| formula | space group | system | method | result | lab value |
|---|---|---|---|---|---|
| GeSi₂ | Imma | - | LDA | mean atomic volume 20.7 Å3/atom | - |
| KLiSb2F12 | R-3m | - | PBEsol | crystallographic density Dx 2.902 g/cm3; average nearest-neighbour interatomic distance 1.957 Å; a 5.737 Å; lattice parameter c 31.17 Å; mean K-site bond distance (CN = 6) 2.583 Å | - |
| TiTa₅C₆ | C2/m | -1.5% isotropic strain within the (001) plane | PET-MAD-S 1.6 (machine-learned potential) | mean atomic volume 10.8 Å3/atom | - |
| titania | Fd3̄m | +2.25% isotropic strain within the (001) plane | LDA | E_strain 4.495 meV/atom; mean in-plane stress (negative in compression) 1.424 GPa | - |
| rock-salt NaBr | Fm-3m | +0.75% biaxial strain in the (111) plane | PBEsol | calculated minimum direct energy gap 3.879 eV | unstrained NaBr (Fm-3m): band gap 7.1 eV |
| NbTaAg₂O₆ | R3 | +1% isotropic strain within the (0001) plane | PBE | mean atomic volume 12.7 Å3/atom | - |
| KCsClI | P4/mmm | at 1 GPa | PBEsol | calculated Eg 3.99 eV | - |
| HfLi₈O₆ | R3̄ | - | PBEsol | mean atomic volume 8.7 Å3/atom | - |
| CdHg2Te3 | C2 | +0.75% uniaxial strain along [100] | PBE+D4 | calculated Eg 0.46 eV | - |
| W₂FeCuO₈ | C2/c | - | PBE+U | mean atomic volume 11.6 Å3/atom | - |
| arsenic selenide | C2/m | - | vdW-DF-cx | lowest zone-centre optic mode frequency (negative when imaginary) 57.01 cm⁻¹ | - |
| h-MgO | P63/mmc | - | r2SCAN | E_f -2.91 eV/atom | MgO (Fm-3m): formation enthalpy -601.6 kJ/mol |
| KLaHfTiO6 | Pmm2 | - | r2SCANh | calculated Eg 3.54 eV | - |
| Fe₃GeO₅ | Pmn2₁ | - | PBE+U | E_f -1.71 eV/atom | - |
| SnHfSSe₃ | - | free-standing 2D crystal, ε_biax = +3% in plane | PBEsol | average nearest-neighbour interatomic distance 2.579 Å; out-of-plane distance between the outermost atoms 3.069 Å; minimum distance from Sn to its nearest neighbors 2.606 Å | - |
| WSSe | P3̄m1 | -0.75% [112̄0] uniaxial strain | MS2 | calculated Eg 0.81 eV | WSSe (P3m1): optical gap 1.89 eV (film, 1 layer, 4 K, reflectance contrast and photoluminescence) |
| Ti₂NaO₃ | P3̄m1 | -3.6% [112̄0] uniaxial strain | MACE-MPA-0 (machine-learned potential) | mean atomic volume 10.4 Å3/atom | - |
| beta-germanium monotelluride | - | - | PET-OMAD-S (machine-learned potential) | mean atomic volume 25.7 Å3/atom | volume 27.16 Å³/atom (diffraction) |
| Co₂IrTa | P4/mmm | at 5 gigapascals | PBEsol | calculated Eg 0.00 eV | - |
| Cr₃B₄ | Immm | +3% isotropic strain within the (100) plane | PBEsol | largest B–ligand distance in the first coordination shell 1.790 Å; strain perpendicular to the (100) plane -1.915 % | - |
| SrMg2N2 | P4mm | -1% uniaxial strain along [100] | PBEsol | lowest zone-centre optic mode frequency (negative when imaginary) 58.82 cm⁻¹; average electronic part of the relative permittivity 5.677; directionally averaged long-wavelength refractive index 2.383 | - |
| Mg3Se2Te | P3m1 | +0.75% biaxial strain in the (0001) plane | mBJ | calculated Eg 2.89 eV | - |
| cuprite (copper(I) oxide) | - | +3% [111] uniaxial strain, lateral dimensions fixed | PBEsol | E_strain 3.016 meV/atom; uniaxial stress (tension positive) 3.889 GPa | - |
| AlGaAu₆H₁₂ | R3̄m | at 2 gigapascals | rev-vdW-DF2 | mean atomic volume 12.6 Å3/atom | - |